Compound & Space group & System & Theory & Result & experimental value \\
\hline
In$_{2}$Te & Cmcm & -2% isotropic strain within the (100) plane & r2SCAN & lattice constant a 4.469 Å; lattice constant b 12.88 Å; lattice constant c 6.247 Å; density 6.598 g/cm³; mean distance to the nearest neighbour 3.081 Å; shortest distance from Te to its first shell of neighbours 3.067 Å & unstrained In2Te (phase not stated): density = 6.47 g/cm³ \\
WRb$_{3}$O$_{3}$F$_{3}$ & R3 & - & PBEsol & lattice constant a 6.441 Å; lattice constant c 15.78 Å; density 4.791 g/cm³; mean distance to the nearest neighbour 2.176 Å; mean distance from Rb to its 6 nearest neighbours 2.844 Å & - \\
defect chalcopyrite zinc indium selenide & - & - & r2SCAN & lattice constant a 5.748 Å; lattice constant c 11.64 Å; density 5.277 g/cm³; mean distance to the nearest neighbour 2.511 Å & a = 5.711, c = 11.42 Å (defect chalcopyrite, 298 K), density = 5.44 g/cm³ (defect chalcopyrite) \\
nickel tantalate (NiTa$_{2}$O$_{6}$) & P4$_{2}$/mnm & - & r2SCAN & lattice constant a 4.728 Å; lattice constant c 9.084 Å; density 8.450 g/cm³; mean distance to the nearest neighbour 1.987 Å; mean distance from O to its 3 nearest neighbours 2.015 Å & a = 4.722, c = 9.15 Å (tri-rutile, powder, diffraction) \\
Sn$_{2}$Mg$_{2}$GeO$_{8}$ & C2 & - & r2SCAN & lattice constant a 10.07 Å; lattice constant b 5.936 Å; lattice constant c 5.221 Å; density 5.303 g/cm³; mean distance to the nearest neighbour 1.969 Å; β of the conventional cell 102.3 ° & - \\
ScY$_{3}$Mg$_{2}$ & P4/mmm & - & r2SCAN & lattice constant a 3.725 Å; lattice constant c 12.23 Å; density 3.527 g/cm³; mean distance to the nearest neighbour 3.322 Å; shortest distance from Y to its first shell of neighbours 3.314 Å; longest distance from Y to its first shell of neighbours 4.181 Å & - \\
ε1-tricopper germanide & Pmmn & - & r2SCAN & lattice constant a 4.177 Å; lattice constant b 5.243 Å; lattice constant c 4.522 Å; density 8.830 g/cm³; mean distance to the nearest neighbour 2.569 Å; shortest distance from Cu to its first shell of neighbours 2.561 Å & a = 4.2 Å (on the paper's own axes) \\
ordered Ba$_{0.25}$Ca$_{0.75}$Se & P4/mmm & at p = 2 GPa & HSE06 & lattice constant a 4.313 Å; lattice constant c 12.07 Å; density 4.243 g/cm³; mean distance to the nearest neighbour 2.934 Å & - \\
anatase-type tin(IV) oxide & I4$_{1}$/amd & - & HSE06 & lattice constant a 3.988 Å; lattice constant c 10.21 Å; density 6.167 g/cm³; mean distance to the nearest neighbour 2.051 Å; mean distance from Sn to its 6 nearest neighbours 2.058 Å & SnO2 (cassiterite, P42/mnm): density = 6.99 g/cm³ (gem-quality mineral) \\
Zr$_{3}$Mg & P$\bar{6}$m2 & - & r2SCAN & lattice constant a 3.193 Å; lattice constant c 10.55 Å; density 5.311 g/cm³; mean distance to the nearest neighbour 3.166 Å & - \\
RuSc$_{4}$Mg$_{3}$ & P4/mmm & - & r2SCAN & lattice constant a 3.260 Å; lattice constant c 16.39 Å; density 3.373 g/cm³; mean distance to the nearest neighbour 3.020 Å & - \\
NbZr2C & Cmcm & +3% biaxial strain in the (010) plane & PBEsol & lattice constant a 3.231 Å; lattice constant b 10.66 Å; lattice constant c 7.804 Å; density 7.099 g/cm³; mean distance to the nearest neighbour 2.366 Å; shortest distance from C to its first shell of neighbours 2.204 Å & - \\